Computed values

Compound & Space group & Theory & Site magnetic moment (max.) [μ_B] & Saturation magnetic polarisation J$_{s}$ [T] & Lowest energy among non-FM spin configurations, referenced to FM [meV per magnetic atom] & measured \\
\hline
tetragonal manganese gallium selenide (MnGa$_{2}$Se$_{4}$) & No. 82 & r²SCAN & 4.30 & 0.00 & -8 & ordered moment = 4.8 μB (for Mn, neutron powder diffraction at 4.2 and 3 K) \\